With HSE06+D3, we obtain for C2N2O6S2 in C2/c a computed minimum direct band gap of 5.362 eV. With CAM-B3LYP, we obtain for CdZrF6 in P-31c (-1.5% biaxial strain in the (0001) plane, other dimensions held) a computed minimum direct band gap of 11.36 eV. Calculations on PbSO3 in P21/m with HSE06@PBE yield a computed minimum direct band gap of 4.362 eV. Calculations on cadmium titanate (CdTiO3) in I4/mcm, No. 140 with DD-r²SCANH yield a computed minimum direct band gap of 3.381 eV. In the lab, CdTiO3 (Pnma) shows a band gap of 2.8 eV (powder, diffuse reflectance). Calculations on Ba2 O6 Pb1 U1 in Fm-3m, No. 225 with hybrid DFT (HSE06) yield a computed minimum direct band gap of 2.724 eV and a harmonic mean of the directional hole effective masses of 1.541 m₀. With DSH, we obtain for C3ClN in P21/m a computed minimum direct band gap of 7.042 eV. Calculations on zinc tantalate (ZnTa2O6) in C2, No. 5 (+1.2% biaxial strain parallel to (001)) with mBEEF yield a computed minimum direct band gap of 4.359 eV. Experiment gives unstrained ZnTa2O6 (Pbcn) a band gap of 4.36 eV. With GW (G0W0@r²SCAN), we obtain for As2 Ga3 P1 in I-4m2, No. 119 a computed minimum direct band gap of 1.971 eV.